With HSE, we obtain for hexagonal Ni₁₂Yb₂P₇ (space group No. 174) a net spin moment of 0.10 Bohr magnetons per atom. With revPBE+D3, we obtain for cubic europium difluoride a net spin moment of 2.33 Bohr magnetons per atom. Calculations on WAl4 (space group Cm) with r2SCAN+rVV10 yield a net spin moment of 0.00 Bohr magnetons per atom. With r²SCAN, we obtain for V₂CAs MAX phase a net spin moment of 0.00 Bohr magnetons per atom. With PBE0, we obtain for hexagonal In₂EuAs₂ (space group No. 194) a net spin moment of 1.40 Bohr magnetons per atom. Experiment gives it a saturation moment per atom of 1.4 μB (hexagonal, single crystal, in a saturating field, 5 K, SQUID magnetisation). With PBE+D3, we obtain for CsTi3Bi5 (space group P6/mmm) a net spin moment of 0.00 Bohr magnetons per atom. Calculations on TaCl3 (space group C2/m) with RPBE yield a net spin moment of 0.00 Bohr magnetons per atom. Calculations on Rb2CuCl4 (space group Cmce) with BLYP yield a net spin moment of 0.14 Bohr magnetons per atom. With revPBE, we obtain for xenotime ytterbium orthophosphate a net spin moment of 0.17 Bohr magnetons per atom. Calculations on δ-titanium dihydride with MS2 yield a net spin moment of 0.03 Bohr magnetons per atom. Calculations on gamma-tungsten oxide (W₁₈O₄₉) with revPBE yield a net spin moment of 0.00 Bohr magnetons per atom. Calculations on cubic Ru₄LaP₁₂ (space group No. 204) with revPBE yield a net spin moment of 0.00 Bohr magnetons per atom. With BLYP, we obtain for EuOs4Sb12 (space group Im-3) a net spin moment of 0.36 Bohr magnetons per atom. In the lab, it shows a saturation moment per atom of 0.353 μB (filled skutterudite, single crystal, printed per Eu). With r2SCAN+D4, we obtain for C14 Laves phase NbFe2 (space group P63/mmc) a net spin moment of 1.47 Bohr magnetons per atom. With r2SCAN0, we obtain for NiCO3 (space group R-3c) (remark: in its own antiferromagnetic order) a net spin moment of 0.00 Bohr magnetons per atom. Calculations on Nd3Te4 (space group I-43d) with RPBE (remark: 4f moments left out) yield a net spin moment of 0.00 Bohr magnetons per atom. With r2SCAN+rVV10, we obtain for filled skutterudite Ru₄CeSb₁₂ (remark: in its own antiferromagnetic order) a net spin moment of 0.00 Bohr magnetons per atom. Calculations on TbIG (TbIG) with rev-vdW-DF2 (remark: 4f moments left out) yield a net spin moment of 0.25 Bohr magnetons per atom. In the lab, it shows a saturation moment per atom of 0.91 μB (garnet). Calculations on skutterudite Ru₄EuSb₁₂ with HSE06+D3 yield a net spin moment of 0.41 Bohr magnetons per atom. As measured, it has a saturation moment per atom of 0.4294 μB (1.8 K, magnetisation). With PBE+D3, we obtain for SrFe2As2 (space group I4/mmm) (remark: in its own antiferromagnetic order) a net spin moment of 0.00 Bohr magnetons per atom. With SCAN, we obtain for rock-salt ytterbium monophosphide (remark: in its own antiferromagnetic order) a net spin moment of 0.00 Bohr magnetons per atom. Calculations on chalcanthite (CuSO₄·5H₂O) with BLYP yield a net spin moment of 0.05 Bohr magnetons per atom. Calculations on hexagonal V₆BaO₁₁ (space group No. 194) with r2SCANh yield a net spin moment of 0.56 Bohr magnetons per atom. With optB88-vdW, we obtain for cubic Rh₂Sm (space group No. 227) (remark: 4f moments left out) a net spin moment of 0.00 Bohr magnetons per atom. Experiment gives it a saturation moment per atom of 0.177 μB (cubic Laves).